Simulation summary

* InAl3P2As2 (space group Pmm2, No. 25), +0.8% axial strain in the [100] direction: PBEsol+D3 theoretical minimum direct energy gap 1.304 eV
* platinum (space group Fm-3m, No. 225): vdW-DF2 volume 17.4 Å3/atom [experiment: volume 15.09 Å³/atom (diffraction)]
* Ti2NbVO8 (space group C2/m, No. 12): DFT (LDA) volume 10.3 Å3/atom
* HfZr4CN4 (space group R-3m), +2% biaxial strain in the (11-20) plane: DFT (LDA) c-axis lattice parameter 40.13 angstrom, ρ 8.435 g cm⁻³, mean NN distance 2.265 angstrom, d_min(Zr–first shell) 2.267 angstrom, distance from zirconium to the furthest atom in its first coordination sphere 2.356 angstrom, ε⊥ (normal to the (11-20) plane) -1.278 %
* cadmium dibromide, sheet: DFT-PBE valence band maximum below the vacuum level 7.30 eV
* alpha-lithium aluminium oxide, at 3 GPa: DFT-PBE (remark: without LO-TO splitting) highest phonon wavenumber at q = 0 (without LO–TO splitting) 712 cm^-1
* tin(IV) oxide, sheet: DFT-PBEsol hole effective mass (harmonic mean over directions) 3.544 m_0
* Bi2O2Se (space group I4/mmm): DFT-PBEsol volume 18.2 Å3/atom [experiment: volume 18.49 Å³/atom (diffraction)]
* ordered W0.5Mo0.5S2, sheet: PBE0@PBE theoretical minimum direct energy gap 3.048 eV
* ZrTiN2 (space group Cmmm), +0.5% biaxial strain in the (010) plane: DFT-r2SCAN density of states N(E) averaged over approximately EF ± 0.4 eV 0.388 states/eV per atom, E_strain 0.772 meV atom⁻¹, avg. in-plane stress (+ = tension) 2.587 GPa
* titanium(IV) oxide (space group P3221, No. 154): DFT-PBEsol (remark: without LO-TO splitting) highest phonon wavenumber at q = 0 (without LO–TO splitting) 975 cm^-1 [experiment: TiO2 (rutile, P42/mnm): highest zone-centre phonon 826 cm⁻¹ (Raman)]
* HfSnSe4 (space group R-3m, No. 166): SevenNet-0 (machine-learned potential) E_form -0.70 eV atom⁻¹
* 1T-platinum(IV) selenide (space group P-3m1, No. 164), -4.5% biaxial strain parallel to (0001): DFT-r2SCAN density of states N(E) averaged over approximately EF ± 0.2 eV 0.158 states/eV per atom
* tungstia (space group P1, No. 1): DFT-PBE E_form -2.12 eV atom⁻¹ [experiment: WO3 (P21/c): formation enthalpy -200 kcal/mol]
* ordered Ga0.25Al0.75N (space group P3m1, No. 156), +0.8% axial strain in the [0001] direction: PET-OMAD-S+D3(BJ) (machine-learned potential) E_strain 0.670 meV atom⁻¹, tension-positive uniaxial stress 2.614 GPa
* PdNi2 (space group I4/mmm), spins alternating (110) planes: WC (remark: doubtful) density of states N(E) averaged over approximately EF ± 0.4 eV 2.001 states/eV per atom